Benchmark for CsMnBi (P4/nmm)

Lattice constant c. Calculations give 9.169 Å with DFT (r2SCAN). Experiment gives 8.994 Å (295 K, neutron powder diffraction) and 8.933 Å (powder, 8.5 K, neutron diffraction).

Lattice constant a. Calculations give 4.891 Å with DFT (r2SCAN). Measurements give 4.843 Å (powder, 8.5 K, neutron diffraction) and 4.876 Å (295 K, neutron powder diffraction).